DFT results

| compound | space group | system | theory | remark | result | measured |
|---|---|---|---|---|---|---|
| Nb2AlC MAX phase | - | - | r²SCAN-L | - | lattice parameter along the a axis 3.107 Å; lattice constant c 13.906 Å | a = 3.1, c = 13.8 Å (MAX phase) |
| NdAlO3 | R-3c | - | HSE06+D3 | - | formation energy from the elements -3.53 eV/atom | formation enthalpy = -1794.1 kJ/mol, or -3.7189 eV/atom (perovskite, 298 K) |
| LuN | Fm-3m | - | HSE06+D3 | - | formation energy from the elements -2.06 eV/atom | formation enthalpy = -72.2 kcal/mol (NaCl type) |
| C15 HfCo2 | Fd-3m | - | optB88-vdW | - | atomic volume 13.3 A^3/atom | volume = 13.68 Å³/atom (diffraction) |
| cubic RbBH4 | F-43m | - | PBE0 | - | theoretical Eg 8.12 eV | - |
| skutterudite CeOs4P12 | - | - | vdW-DF3-opt2 | - | rigidity modulus μ of the isotropic aggregate 121 GPa; E_iso 297 GPa; effective isotropic Poisson ratio 0.224; c11 349 GPa; c12 94.8 GPa; c13 94.8 GPa | - |
| Cu3Mg(OH)6Cl2 | P-3m1 | - | rev-vdW-DF2 | - | P-wave velocity 4.96 km s⁻¹; S-wave velocity VS 2.81 km s⁻¹; Debye temperature TD 416 K | - |
| alpha-ThC2 | - | - | AM05 | - | lattice parameter along the a axis 6.662 Å; unit-cell parameter b 4.218 Å; lattice constant c 6.634 Å; unit-cell angle β 103.70 ° | a = 6.691, b = 4.231, c = 6.744 Å (monoclinic C2/c, powder, on the paper's own axes) |
| Rh2Si | Pnma | - | PET-OMat (a learned potential that was trained on PBE), at its own relaxed structure and not DFT's | - | atomic volume 13.4 A^3/atom | - |
| rock-salt YS | Fm-3m | - | BEEF-vdW | - | bulk elastic modulus 93 GPa | bulk modulus = 93 GPa (powder, high-pressure energy-dispersive XRD) |
| zinc-blende BP | - | - | RPBE | - | lattice parameter along the a axis 4.575 Å | a = 4.534 Å (zinc blende, single crystal, X-ray diffraction) |
| Th3P4-type La3S4 | - | - | r2SCAN meta-GGA | - | c33 110 GPa; c44 28.5 GPa; c66 28.5 GPa | - |
| celestine (SrSO4) | Pnma | - | r²SCAN0 | - | formation energy from the elements -2.47 eV/atom | formation enthalpy = -1453.1 kJ/mol (298 K) |
| α-SnS | Pnma | - | DFT (PBEsol) | - | lattice parameter along the a axis 11.092 Å; unit-cell parameter b 3.983 Å; lattice constant c 4.238 Å | a = 11.32, b = 4.05, c = 4.242 Å (diffraction, on the paper's own axes) |
| cubic Cs2SnBr6 | - | - | MS2 | - | atomic volume 37.3 A^3/atom | - |
| Na2CdSnS4 | C2 | - | vdW-DF3-opt2 | - | atomic volume 26.4 A^3/atom | - |
| CrOCl | Pmmn | using the Hubbard-U-corrected r2SCAN-rVV10 structure | r²SCAN with its own U and V | - | theoretical Eg 3.31 eV | band gap = 2.8 eV |
| K2S | Fm-3m | based on the r²SCAN-rVV10 crystal structure | mTASK | - | theoretical Eg 6.33 eV | - |
| BaMn2P2 | I4/mmm | - | rVV10 | - | theoretical Eg 0.00 eV | - |
| NaCl-type LiH | - | - | vdW-DF2 | - | lattice parameter along the a axis 4.033 Å | a = 4.08 Å (NaCl type, 298 K) |
| ZnMn2O4 | I41/amd | - | HSE06 hybrid DFT | without LO-TO splitting | highest phonon wavenumber at q = 0 (without LO–TO splitting) 694 cm-1 | highest zone-centre phonon = 679 cm⁻¹ (tetragonal spinel, ceramic, 300 K, micro-Raman scattering) |
| NiO | Fm-3m | - | LAK | - | zone-center TO phonon frequency 366 cm-1 | zone-centre TO phonon = 401 cm⁻¹ (298 K, infrared absorption) |
| NaLuS2 | R-3m | - | PBE+D3 | - | lattice parameter along the a axis 3.855 Å; lattice constant c 19.570 Å | a = 3.891, c = 19.85 Å (300 K, diffraction) |
| scheelite LiYF4 | - | geometry optimized with r2SCAN | QSGW with the vertex | - | theoretical Eg 14.24 eV | optical gap = 10.7 eV (single crystal, reflection spectra) |
| CeCoIn5 | P4/mmm | - | DFT (PBEsol) | - | Ce spin moment 0.60 μB; Co spin moment 0.00 μB | - |
| SmScO3 | Pnma | - | vdW-DF-cx | - | c33 287 GPa; c44 85.5 GPa; c66 106 GPa | - |
| Tl2Ba2CaCu2O8 | I4/mmm | - | BEEF-vdW | - | atomic volume 15.6 A^3/atom | volume = 14.52 Å³/atom (diffraction) |
| FeGe2 | I4/mcm | - | rev-vdW-DF2 | - | lattice parameter along the a axis 5.873 Å; lattice constant c 4.922 Å | a = 5.899 Å (CuAl2 type) |
| BaMgF4 | Cmc2_1 | - | r2SCAN meta-GGA | - | c33 102 GPa; c44 25.0 GPa; c66 32.9 GPa | - |
| Pd2Si | P-62m | - | LAK | - | lattice parameter along the a axis 6.559 Å; lattice constant c 3.569 Å | a = 6.49, c = 3.45 Å (C22 type) |
| orthorhombic YFeO3 | Pnma | on the r2SCAN+U structure | r²SCAN+U with independent particles and HSE06's gap, at long wavelengths | - | index of refraction 2.17; refractive index anisotropy (Δn) 0.0466 | size of the birefringence = 0.034 (single crystal, n_a - n_b, light along c, wavelengths 1100-1800 nm; later compensator data somewhat smaller, polarization rotation spectrum) |
| A15 Nb3Sn | - | - | r2SCAN meta-GGA | - | magnetic moment per atom 0.12 μ_B/atom | - |